Crystal & Symmetry & Case & Functional & Remark & Result & experimental value \\
\hline
hcp Ag & P63/mmc & (0001) surface, 12.0 Å film & PBE & - & E_vac − EF 4.41 eV & Ag (phase not stated): work function 4.3 eV (average of many determinations) \\
GaVC2 & R3m, no. 160 & neutral missing carbon atom (next to 3 Ga and 1 V), supercell size: 28 atoms, reference: pure elements & SevenNet-0 (machine-learned potential) & - & formation enthalpy -1.27 eV & - \\
L10 CoPt & P4/mmm, no. 123 & - & PBEsol & - & magnetization M 1.10 Bohr magnetons per atom & net moment 1.2 μB/atom \\
α-Sr3P2O8 & - & neutral missing strontium atom (10-fold site), 52-atom supercell & PBE & - & net spin magnetization integrated over the cell 1.999 μB; largest local magnetic moment (spin contribution) 0.176 μB & - \\
RuNiAl3 & I4mm, no. 107 & - & PBEsol & - & electronic DOS in a window of about ±0.2 eV centered on the Fermi energy 0.312 states/eV per atom & - \\
rutile hafnium oxide & - & - & PBE & - & calculated band-gap energy 3.91 eV & HfO2 (phase not stated): band gap 5.8 eV (approximate) \\
rutile-type iridium oxide & - & - & WC & - & electronic DOS in a window of about ±0.4 eV centered on the Fermi energy 0.491 states/eV per atom & - \\
Al4GeO8 & C2/m, no. 12 & - & PBE & - & electron effective mass m* 0.41 m₀ & - \\
HfTi2SiO8 & Pm, no. 6 & - & revPBE & doubtful: it includes the strain energy of another functional's geometry & ΔHf -2.77 eV per atom & - \\
Hg3SSeBr2 & C2, no. 5 & - & PBE & - & unit-cell edge length a 13.46 angstrom; lattice parameter b 9.560 angstrom; c 9.559 angstrom; lattice angle β of the conventional cell 134.7 ° & - \\
zirconium titanate & Pc, no. 7 & - & PBE & - & minimum atomic pair distance r_min 1.840 angstrom & - \\
pyrite-type silicon diphosphide & Pa-3, no. 205 & neutral missing silicon atom, 24-atom supercell & PBEsol & - & mean radial shift ⟨Δr⟩ of the defect's first neighbours (negative if inward) -0.111 angstrom; maximum host-atom displacement 0.116 angstrom & - \\